{"formula": "Cs4 F10 Fe3", "sg": "No. 64", "xc": "r²SCAN+U", "maximum atomic magnetic moment μ_max [μB]": 3.47, "saturation magnetic polarisation J_s [T]": 0.00, "energy change from FM to the most stable non-FM ordering [meV per magnetic atom]": -9}
{"formula": "Br1 Gd1 H2 O2", "sg": "No. 11", "xc": "r²SCAN+rVV10", "calculated electronic band gap [eV]": 3.9}
{"formula": "Au1 Cs3 Ge4", "sg": "No. 59", "xc": "hybrid DFT (HSE06)", "calculated electronic band gap [eV]": 1.3}
{"formula": "Fe2O3", "sg": "I41/amd", "observed": "Fe2O3 (γ, spinel with vacant octahedral sites, Fd-3m): saturation moment per atom = 0.495 μB (per Fe8/3O4 formula unit)", "xc": "r²SCAN+U", "total magnetic moment per atom [Bohr magnetons per atom]": 1.0}
{"formula": "Ba2 Cr2 S1 Se3", "sg": "No. 6", "xc": "DFT (PBE)", "mass density [g/cm³]": 4.82, "energy relative to the most stable decomposition products [meV atom⁻¹]": 78, "E_coh [eV atom⁻¹]": 4.09}
{"formula": "Mn1 O5 V4", "sg": "No. 11", "xc": "r²SCAN+U", "maximum atomic magnetic moment μ_max [μB]": 4.19, "saturation magnetic polarisation J_s [T]": 0.00, "energy change from FM to the most stable non-FM ordering [meV per magnetic atom]": -259}
{"formula": "La1 N3 W1", "sg": "No. 161", "observed": "smallest direct gap = 2.2 eV (powder)", "xc": "r²SCANh", "calculated E_g^dir [eV]": 2.31, "mass density [g/cm³]": 9.38, "energy relative to the most stable decomposition products [meV atom⁻¹]": -86}
{"formula": "KNa2Sb", "sg": "Fm-3m", "xc": "DFT (PBE)", "total magnetic moment per atom [Bohr magnetons per atom]": 0.0}